formula	space group	case	theory	mean atomic volume [Å^3/atom]	observed
ordered BaZr0.5Ti0.5O3	#25	-	DFT-LDA	13	-
cubic SrZrO3	Pm-3m	-	DFT (PBE)	15	SrZrO3 (Pnma): volume 13.79 Å³/atom (diffraction)
ordered Ga0.5Al0.5N	#160	(11-20) biaxial strain, ε = +2%	PET-MAD-S 1.6 (machine-learned potential)	11	-
Cd2HgSTe2	Imm2	-	WC	31	-
NiSnS2	P-3m1	-	DFT (PBEsol)	17	-
Sr2HfPbO6	#25	-	DFT (PBEsol)	14	-
BaPd2P2	#139	I4/mmm symmetry prior to optimization	rev-vdW-DF2	19	-
L12 TiPd3	#221	-	WC	15	volume 13.94 Å³/atom (diffraction)
ordered Ga0.25Al0.75P0.75As0.25	#160	+2% strain applied along the [0001] axis	GFN1-xTB (tight binding)	22	-
TaMoSe3Te	#156	-	PBE+D3(BJ)	22	-
RuCo	#6	-	DFT (PBEsol)	12	-
reidite (ZrSiO4)	I41/a	-1% biaxial strain in the (001) plane	rigid-ion Morse (force field)	10	unstrained ZrSiO4 (I41/a): volume 10.09 Å³/atom (diffraction)
rock salt BaTe	-	-	r2SCAN meta-GGA	44	volume 42.62 Å³/atom (diffraction)
cubic LaAlO3	#221	-	DFT-LDA	10	volume 11.11 Å³/atom (diffraction)
CSi7	#6	-	Tersoff (force field)	17	-
In2NiSn	#156	-	DFT (PBE)	23	-
SnSrZr2O6	#38	-	DFT (PBE)	15	-
Ni4GeSi3	P21	at 2 GPa	DFT (PBE)	12	-
ordered Ba0.5Sr0.5O	#123	at 3 gigapascals	rigid-ion Morse (force field)	18	-
wurtzite CdS	P63mc	-	r2SCAN+D4	25	volume 25.12 Å³/atom (diffraction)
FeAlO3	#155	at 4 gigapascals	rigid-ion Morse (force field)	9	FeAlO3 (Pna21) at ambient pressure: volume 9.85 Å³/atom (298 K, diffraction)
ordered Cd0.5Hg0.5S	#156	(10-10) biaxial strain, ε = -3.6%	Stillinger-Weber (force field)	24	-
LiSnVF6	P312	-	PBE+U	14	-
KNaGeAs2	#46	-	PET-OMAD-S+D3(BJ) (machine-learned potential)	26	-